Computed values

InAl₅PSb₅ in #156 was studied in PET-OMat-S (machine-learned potential) (remark: without LO-TO splitting), where its highest zone-center phonon equals 408 cm⁻¹. In2Tl2Al3Sb7 in R3m was studied in PET-OMat-S (machine-learned potential) (remark: without LO-TO splitting), where its highest zone-center phonon equals 302 cm⁻¹. Within SevenNet-l3i5 (machine-learned potential), Nb₃Si₅C₈ in #156 (remark: without LO-TO splitting) is found to have a highest zone-center phonon of 805 cm⁻¹. Within MACE-MPA-0 (machine-learned potential), Zn₃N₂ in #12 (remark: without LO-TO splitting) is found to have a highest zone-center phonon of 518 cm⁻¹. GaAl₅P₆ in #157 (+0.5% uniaxial strain along [11-20]) was studied in PBEsol (remark: without LO-TO splitting), where its highest zone-center phonon equals 433 cm⁻¹. Within r2SCAN, Ca₄Au₃Sb in #139 (remark: without LO-TO splitting) is found to have a highest zone-center phonon of 234 cm⁻¹. Within MACE-MPA-0 (machine-learned potential), In2BiO5 in C2/c (remark: without LO-TO splitting) is found to have a highest zone-center phonon of 553 cm⁻¹. Within PBEsol, BaMoS₃ in #221 (remark: without LO-TO splitting) is found to have a highest zone-center phonon of 345 cm⁻¹. Within SevenNet-l3i5 (machine-learned potential), CoPdAu₂Sn₄ in #12 (remark: without LO-TO splitting) is found to have a highest zone-center phonon of 176 cm⁻¹. RbVCl₆ in #12 was studied in PBEsol (remark: without LO-TO splitting), where its highest zone-center phonon equals 344 cm⁻¹. SnSiC₂ in #160 (on the lattice of GeSiC2) was studied in rev-vdW-DF2 (remark: without LO-TO splitting), where its highest zone-center phonon equals 1039 cm⁻¹. Within PET-OMat-S (machine-learned potential), TiCoNi₂Al₄ in #123 (remark: without LO-TO splitting) is found to have a highest zone-center phonon of 379 cm⁻¹. Within SevenNet-0 (machine-learned potential), TaNb₄TiC₃ in #8 (remark: without LO-TO splitting) is found to have a highest zone-center phonon of 619 cm⁻¹. ScGaO₃ in #194 (on the lattice of ScInO3) was studied in PBEsol (remark: without LO-TO splitting), where its highest zone-center phonon equals 587 cm⁻¹. Experimentally, SiO2 (rutile (stishovite), P42/mnm) has a highest zone-centre phonon of 967 cm⁻¹ (Raman scattering). Within PBEsol, SiO₂ in #14 (remark: without LO-TO splitting) is found to have a highest zone-center phonon of 1235 cm⁻¹. TiW₈ in #139 was studied in MACE-MPA-0 (machine-learned potential) (remark: without LO-TO splitting), where its highest zone-center phonon equals 285 cm⁻¹. TlSnBi in I4mm was studied in MACE-MPA-0 (machine-learned potential) (remark: without LO-TO splitting), where its highest zone-center phonon equals 84 cm⁻¹. Within PET-OMat-S (machine-learned potential), PdSi₂ in #12 (remark: without LO-TO splitting) is found to have a highest zone-center phonon of 428 cm⁻¹. Rh₄CoAl₅ in #123 was studied in SevenNet-0 (machine-learned potential) (remark: without LO-TO splitting), where its highest zone-center phonon equals 372 cm⁻¹. AuNi₄ in #71 was studied in MACE-MPA-0 (machine-learned potential) (remark: without LO-TO splitting), where its highest zone-center phonon equals 239 cm⁻¹. W₄GeC in #13 was studied in PET-MAD-S 1.6 (machine-learned potential) (remark: without LO-TO splitting), where its highest zone-center phonon equals 692 cm⁻¹. Within MACE-MPA-0 (machine-learned potential), SrZn₂Ga₂ in #129 (remark: without LO-TO splitting) is found to have a highest zone-center phonon of 173 cm⁻¹. Pd₂AgSb in #123 was studied in PBEsol (remark: without LO-TO splitting), where its highest zone-center phonon equals 182 cm⁻¹. Within SevenNet-l3i5 (machine-learned potential), PbTi₂SnO₆ in #38 (remark: without LO-TO splitting) is found to have a highest zone-center phonon of 802 cm⁻¹.